When ordered CdSe0.5Te0.5 [P3m1, trigonal] is calculated with SevenNet-l3i5 (machine-learned potential), the mean atomic volume is 33 A^3/atom.
When GaAlBP3 [P3m1, trigonal] is calculated with PET-MAD-S 1.6 (machine-learned potential), the C44 is 60.46 GPa.
We ran GFN1-xTB (tight binding) on Co3NiSi8 [R-3m] (-2% biaxial strain in the (0001) plane) and found that its E_strain is 7.795 meV per atom and its direction-averaged in-plane stress σ_ip (positive for tension) is -4.498 GPa.
We ran MS2 on BaHg2CTe [P3m1] and found that its density of states N(E) averaged over approximately E_F ± 0.2 eV is 0.058 states/eV per atom.
We ran SCAN on NiO [R-3m] and found that its theoretical band gap is 2.6 eV. As measured, NiO (R-3m) has a band gap of 3.5 eV (4 K, optical reflectivity).
We ran SevenNet-0 (machine-learned potential) on KLiBi2O6 [R3m, rhombohedral] and found that its mean atomic volume is 16 A^3/atom.
When w-BN [P6_3mc, hexagonal] (under biaxial strain of +2% in the (0001) plane) is calculated with DFT (PBE), the mean atomic volume is 6 A^3/atom. As measured, unstrained BN (F-43m) has a volume of 5.91 Å³/atom (diffraction).
When AgCuCl2 [P3m1, trigonal] is calculated with DFT-LDA, the m_e* is 0.18 m₀.
When Cd3HgS3Se [P3m1, trigonal] is calculated with DFT (PBE), the mean atomic volume is 27 A^3/atom.
When a sheet of CdZnCl4 (+2% biaxial strain in its plane) is calculated with PET-MAD-S 1.6 (machine-learned potential), the E_strain is 4.822 meV per atom and the mean normal membrane stress (tension positive) is 0.937 N/m.
We ran HSE06@PBE on SiO2 [Cmce, orthorhombic] (+1.5% uniaxial deformation along [010], cell otherwise fixed) and found that its theoretical lowest direct band-gap energy E_dir is 7.172 eV. As measured, unstrained SiO2 (P42/mnm) has an optical gap of 8.75 eV (single crystal, 290 K, optical absorption threshold).
We ran DFT (PBEsol) on alpha-cristobalite-like CO2 [P41212] (+1.5% uniaxial strain along [001]) and found that its theoretical band gap is 6.5 eV.
We ran PET-OMAD-S (machine-learned potential) on CaMg2Bi2 [P-3m1, trigonal] (under biaxial strain of +0.5% in the (0001) plane) (remark: without LO-TO splitting) and found that its highest Γ-point phonon frequency is 229 cm⁻¹.
When MnNBr [P-6m2, hexagonal] is calculated with rVV10 (remark: not the ground state), the mean atomic volume is 19 A^3/atom.
When Sn6As3I2Cl [C2/m, monoclinic] (external pressure of 0.5 GPa) is calculated with DFT (PBE), the mean atomic volume is 30 A^3/atom.
We ran DFT (PBEsol) on Y6ScInN8 [C2/m, monoclinic] (under biaxial strain of +1% in the (001) plane) and found that its hole conductivity effective mass (directional harmonic mean) is 0.548 m₀, its E_strain is 3.027 meV per atom and its direction-averaged in-plane stress σ_ip (positive for tension) is 3.627 GPa.
When InAlO3 [R3c, rhombohedral] is calculated with MACE-MPA-0 (machine-learned potential), the incompressibility is 167 GPa.
We ran RPBE on Sr3Sn2O7 [I4/mmm] and found that its hole conductivity effective mass (directional harmonic mean) is 1.335 m₀.
We ran SevenNet-0+D3(BJ) (machine-learned potential) on ordered GaTe0.5Se0.5 [R3m, rhombohedral] (external pressure of 8 GPa) and found that its mean atomic volume is 23 A^3/atom.
We ran MS2 on Ba2TiNbO6 [P4/mmm, tetragonal] and found that its density of states N(E) averaged over approximately E_F ± 0.2 eV is 0.212 states/eV per atom.
When CaMg2PBi [P3m1, trigonal] is calculated with DFT-LDA, the formation enthalpy is -0.8 eV per atom.
When a sheet of SnZnSSe is calculated with DFT (PBE) (remark: doubtful: it relaxed to a cell whose proportions differ from the given one's by over 8%), the IP is 5.3 eV.
When In3P2Sb [C222_1, orthorhombic] is calculated with vdW-DF-cx, the mean atomic volume is 29 A^3/atom.
We ran DFT (PBEsol) on PtNi2GeSi2 [Pmm2] (at 16 GPa) and found that its distance from Si to its farthest first-shell neighbor is 2.702 Å and its volume change is -7.453 %.